Formula; Symmetry; Case; Functional; Remark; Result; expt.
Ti6AgGe; P-6m2; -; hybrid DFT (HSE06); -; calculated band gap 0.0 eV; -
AuInSb2; P3m1, No. 156; lattice parameters set to InGaSb2 values; hybrid DFT (HSE06); -; calculated band gap 0.0 eV; -
Li2O; Fm-3m; +4.5% shear strain between [001] and [110]; OFR2; -; calculated smallest direct gap 5.605 eV; -
PSr; Immm, No. 71; lattice parameters set to SrAs values; DFT (r2SCAN); -; "mean distance to the nearest neighbour 2.737 Å; mean distance from the P site to its first shell of neighbours 2.282 Å"; -
ordered CsSr0.5Ca0.5Br3; Fm-3m, No. 225; -; DFT (r2SCAN); doubtful; hole mass (harmonic mean over directions) 1.548 m_e; -
GeHfNi; Pnma, No. 62; -; DFT (PBEsol); -; density of states within about 0.4 eV of the Fermi level 0.396 states/eV per atom; -
Ba3Ge2In3O14Sb; P321, No. 150; -; SevenNet-l3i5+D3(BJ) (machine-learned potential); -; bulk modulus 82 GPa; -
Ni3Sc2Y; P4/mmm, No. 123; lattice parameters set to YSc2Pd3 values; DFT (PBEsol); -; "resistivity from phonons at 300 K (in the basal plane) 19.53 μΩ cm; resistivity from phonons at 300 K (along c) 25.10 μΩ cm; electron-phonon coupling constant λ 0.456; electrons' mean free path at 300 K 4.526 nm"; -
PbHg2ZnS4; R3m; on the lattice of CdHg2ZnS4; r²SCAN+rVV10; -; calculated smallest direct gap 1.180 eV; -
BF4Ga; I-42m, No. 121; -; DD-RSH-CAM; -; calculated smallest direct gap 8.701 eV; -
AlAuTe2; I-42d, No. 122; -; hybrid DFT (HSE06); -; electron effective mass 0.09 m_e; -
Ga5InSb6; P3m1, No. 156; -; HSE12s; -; calculated smallest direct gap 0.445 eV; -
O6SbSnTa; C2, No. 5; -; AM05; doubtful: it includes the strain energy of another functional's geometry; energy of mixing from SnSb2O6 and SnTa2O6 in the C2/c structure -13.39 meV/atom; -
Ag2S4SnZn; I-42m, No. 121; -; DFT (PBEsol); -; volume 22 Å³/atom; -
AlLaNi3Zn; P2/m, No. 10; -; DFT (PBEsol); -; "longitudinal speed of sound in a polycrystal 5.005 km/s; transverse speed of sound in a polycrystal 2.538 km/s; elastic Debye temperature 342.0 K"; -
AlGa4N6Sc; P3m1, No. 156; -; DFT (PBEsol); -; static dielectric constant 11; -
VWZr2; R-3m, No. 166; -; DFT (PBEsol); -; "density 9.551 g/cm³; mean distance to the nearest neighbour 2.858 Å; lattice constant a 4.662 Å; lattice constant c 11.56 Å; mean distance from the W site to its 8 nearest neighbours 2.867 Å"; -
Ga2Sc3Zn; P4/mmm, No. 123; -; PET-OMat-S (machine-learned potential); -; "shear modulus (Hill average) 33.88 GPa; Young's modulus (Hill average) 88.35 GPa; elastic constant C11 87.79 GPa; elastic constant C12 66.92 GPa; elastic constant C13 69.38 GPa; elastic constant C33 89.00 GPa"; -
AsMnOSc; P4/nmm, No. 129; (001) in-plane biaxial strain of +1%, no out-of-plane cell relaxation; hybrid DFT (HSE06); -; calculated band gap 0.0 eV; -
Y2Pt3CuAl2; P3m1; -; r²SCAN+rVV10; -; formation energy -1.1 eV/atom; -
MoNi3Al2; P4/mmm; -; SevenNet-l3i5 (machine-learned potential); -; volume 12 Å³/atom; -
Zn3CdTe4; Amm2; -; DFT-LDA; -; calculated smallest direct gap 0.750 eV; -
AlB2N3; Imm2, No. 44; at 6 GPa; hybrid DFT (HSE06); -; calculated band gap 4.5 eV; -
ordered Sc0.5In0.25Ga0.25N; Amm2, No. 38; -; hybrid DFT (HSE06); -; calculated band gap 2.6 eV; -
MoPt2; Immm, No. 71; [100] axis strained uniaxially by -1.5%; DFT (PBEsol); -; volume 15 Å³/atom; unstrained MoPt2 (Immm): volume 14.77 Å³/atom (diffraction)
BaF6Ti; R-3m, No. 166; [11-20] axis strained uniaxially by +1.2%; DFT (r2SCAN); -; "lowest optical phonon at the zone centre (negative if imaginary) -31.68 cm⁻¹; mean electronic relative permittivity 2.520; long-wavelength refractive index (mean over directions) 1.588"; -
MgRuPdIn; F-43m; -2.4% biaxial strain in the (111) plane, other dimensions held; hybrid DFT (HSE06); -; "density of states within about 0.2 eV of the Fermi level 0.292 states/eV per atom; mean Fermi velocity 7.942 10⁵ m/s; energy relative to the unstrained cell 21.66 meV/atom; mean in-plane stress, positive in tension -9.659 GPa"; -
Cu2Ti3; I4/mmm, No. 139; -; hybrid DFT (HSE06); -; formation energy 0.0 eV/atom; -
AlSbSeZn; R3m, No. 160; -; DFT (PBEsol); -; volume 26 Å³/atom; -
AlB4Mo; P6/mmm, No. 191; -; PBEsol+DMFT; -; "largest lasting moment of a d shell in the paramagnet 0.133 μB; largest instantaneous moment of a d shell 1.716 μB; mass enhancement of the quasiparticles 1.086"; -
Zn2Ga2Sn2Sb5As; C2; -; HSEsol+SOC; -; volume 29 Å³/atom; -
AgCuZr4; Cmmm, No. 65; -; DFT (PBEsol); without LO-TO splitting; highest zone-center phonon 210 cm-1; -